Simulation summary

crystal	symmetry	theory	finite-temperature volume V at 300 K (MLIP, vibrations included) [Å3/atom]	measured
LiEr4Ge4	No. 62	a learned potential, at 300 K with vibrations, on a structure that the potential relaxed and DFT didn't	21.73	-
corundum-type Mg4Nb2O9	-	a learned potential, at 300 K with vibrations, on a structure that the potential relaxed and DFT didn't	10.78	volume 10.79 Å³/atom (diffraction)
YAP (yttrium orthoaluminate)	-	a learned potential, at 300 K with vibrations, on a structure that the potential relaxed and DFT didn't	10.18	YAlO3 (P63/mmc): volume 12.34 Å³/atom (diffraction)
Ti5CN4	No. 166	a learned potential, at 300 K with vibrations, on a structure that the potential relaxed and DFT didn't	9.60	-